Calculated properties

Within HSE06@PBE, a (001)-oriented surface of pyrite-type platinum diphosphide (11.4-Å-thick slab) (remark: doubtful: the step to a band edge, which was taken from another method's bands, may not hold here) is found to have a conduction band minimum below the vacuum level of 5.24 eV.
In experiments on undoped ZrO2 (tetragonal, P42/nmc), the band gap is 5.8 eV. A Bi-on-Zr substitution (BiZr) in tetragonal zirconia (1 in every 8 substituted) was studied in HSE06@PBE, where its calculated largest gap near E<sub>F</sub> equals 3.929 eV, its calculated E<sub>LUMO</sub> − E<sub>HOMO</sub> equals 0.912 eV, its net spin magnetic moment per cell equals 1 μ_B and its maximum atom-resolved spin moment equals 0.160 μ_B.
Within PBE, a Bi-on-Zr substitution (BiZr) (site 1 of 2) in Zr<sub>2</sub>GeSiO<sub>8</sub> (I-4) (1 in every 4 substituted) is found to have a lattice parameter a of 4.882 Å, a c-axis length of 10.86 Å, an average nearest-neighbor distance at the 8-coordinate dopant site of 2.356 Å and a ΔV/V (per-atom volumes) of 3.471 %.
A (001)-oriented surface of B20-type manganese monogermanide (4.8-Å-thick slab) was studied in PBE, where its surface energy equals 1.17 J/m^2.
Fe<sub>2</sub>PBr (P4mm) was studied in rev-vdW-DF2, where its E<sub>form</sub> equals -0.09 eV per atom.
Within WC, a film with its surfaces parallel to the (010) planes of tantalum pentoxide (Ta<sub>2</sub>O<sub>5</sub>) (around 13 angstroms thick, outermost oxygen swapped out for sulfur) is found to have a WF of 4.33 eV.
Within r2SCAN, Cs2PtCl6 (Fm-3m) (remark: doubtful: it includes the strain energy of another functional's geometry) is found to have an E<sub>form</sub> of -1.52 eV per atom.
Experiment gives NaCl (Fm-3m) a volume of 22.43 Å³/atom (diffraction). sodium chloride (NaCl) was studied in MACE-MPA-0 (machine-learned potential), where its volume equals 23.3 Å³ per atom.
Within PBE, a neutral O vacancy (next to 1 Mn and 2 Si) in MnSiO4 (Cmmm) (36-atom cell) is found to have a mean outward NN displacement Δr around the defect of 0.186 Å and a largest atomic shift in the host crystal of 0.360 Å.
Within HSE06@PBE, a (100)-oriented surface of InAlN<sub>2</sub> (Pna2<sub>1</sub>) (11.5-Å-thick slab) is found to have a valence band maximum below the vacuum level of 6.09 eV.
Measurements on CdTe (phase not stated) find an ionisation energy of 5.78 eV (p-type, quoted as hole affinity). A (10-10)-oriented surface of hexagonal cadmium telluride (11.9-Å-thick slab) was studied in HSE06@PBE, where its valence band maximum below the vacuum level equals 5.67 eV.
CoNiSi4 (R-3m) was studied in LAK, where its DOS within ~0.4 eV of E<sub>F</sub> equals 0.160 states/eV per atom.
A C-on-N substitution (C<sub>N</sub>) (5-fold site) in Mg<sub>3</sub>VN<sub>3</sub> (Cmcm) (1 in every 12 substituted) was studied in PBE (remark: doubtful: it includes the strain energy of another functional's geometry), where its energy of substitution equals 3.09 eV.
Within PBE+D3, the (111) surface of Cs2SnI6 (Fm-3m) (20.9 Å film) is found to have a calculated min. direct gap of 0.312 eV.
A (11-20)-oriented surface of GdLaO<sub>3</sub> (P3m1) (5.7-Å-thick slab) was studied in PET-OMat-S+D3(BJ) (machine-learned potential), where its surface energy equals 1.41 J/m^2.
MoW<sub>3</sub>Ge<sub>4</sub>Si<sub>4</sub> (I4mm) was studied in PBEsol, where its E<sub>form</sub> equals -0.26 eV per atom.
Within PBE, ScAl<sub>2</sub>GaO<sub>6</sub> (R3) is found to have an electron effective mass of 0.48 m_0.
SiGe (P3m1) was studied in LDA, where its calculated min. direct gap equals 0.555 eV.
Within PBEsol, C substituting for As in GaAs (Cmc21) (under +1% of biaxial strain in the (10-10) plane, 1 in 16) is found to have a lattice parameter a of 4.028 Å, a cell length b of 6.699 Å, a c-axis length of 6.640 Å, an average nearest-neighbor distance at the 4-coordinate dopant site of 2.037 Å and a ΔV/V (per-atom volumes) of -2.469 %.
A sheet of HfTeS2 (P21/m) (1 layer) was studied in PBE+D3(BJ) (remark: doubtful), where its DOS within ~0.2 eV of E<sub>F</sub> equals 0.132 states/eV per atom.
In experiments on bulk Al2O3 (R-3c), the band gap is 9.0 eV. The (0001) surface of α-Al2O3 (R-3c) (6.6 Å film) was studied in PW91, where its calculated bandgap equals 4.89 eV.
Within PBEsol, PdPtSi<sub>2</sub> (Pmc2<sub>1</sub>) is found to have a volume of 14.7 Å³ per atom.
MgZn3F8 (Immm) was studied in SevenNet-l3i5 (machine-learned potential), where its bulk modulus B<sub>0</sub> equals 96 GPa.
A (100)-oriented surface of TiMoN (Imma) (8.3-Å-thick slab) was studied in optB88-vdW (remark: doubtful: it includes the strain energy of another functional's geometry), where its surface energy equals 2.17 J/m^2.